DFT results

NOF3 [R3m, no. 160] | HSE06 | computed direct band gap 8.02 eV
BaLaScZrO6 [C2/m, no. 12] | HSE06 | computed direct band gap 5.17 eV | computed band gap including spin-orbit coupling 5.14 eV
K2SiS4 [C2/m, no. 12] | HSE06 | computed direct band gap 3.55 eV
Be6PN3 [Ia-3, no. 206] | r2SCAN | computed direct band gap 1.62 eV
KBaYWO6 [P42/mmc, no. 131] | HSE06 | computed direct band gap 3.92 eV | computed band gap including spin-orbit coupling 3.91 eV
MgZn2N2 [Pmma, no. 51] | HSE06 | computed direct band gap 0.91 eV | D_calc 5.13 g cm⁻³
Y2IrO6 [P21/c] | HSE06 | computed direct band gap 1.85 eV | computed band gap including spin-orbit coupling 1.74 eV
Ca2V2O7 [P-1, no. 2] | r2SCAN | computed direct band gap 3.27 eV; vs measured: band gap = 2.67 eV (powder, UV-visible absorption edge)
Cu2Ge2HI3 [P3m1, no. 156] | HSE06+D3 | computed direct band gap 0.97 eV | computed band gap including spin-orbit coupling 0.70 eV | D_calc 5.49 g cm⁻³ | decomposition energy (negative if stable) 80 meV/atom
CsAlTe2 [C2/c, no. 15] | HSE06 | computed direct band gap 2.78 eV
Al2WO6 [P42/mnm, no. 136] | HSE06 | computed direct band gap 3.05 eV | computed band gap including spin-orbit coupling 3.05 eV
YbTa2O6 [Pnma, no. 62] | HSE06 | computed direct band gap 0.93 eV
KPaO3 [R-3c, no. 167] | r²SCANh | computed direct band gap 4.48 eV | computed band gap including spin-orbit coupling 3.78 eV | D_calc 6.47 g cm⁻³ | decomposition energy (negative if stable) -63 meV/atom
FeCoBe8AlSi [R3m] | r2SCAN | computed direct band gap 0.81 eV
zincblende AlP | HSE06 | computed direct band gap 4.16 eV | D_calc 2.34 g cm⁻³ | decomposition energy (negative if stable) -567 meV/atom; vs measured: smallest direct gap = 3.62 eV (experimental value from Madelung's handbook), density = 2.4 g/cm³ (cubic, 300 K)
Ba3Sc2IrO9 [Immm, no. 71] | HSE06 | computed direct band gap 1.66 eV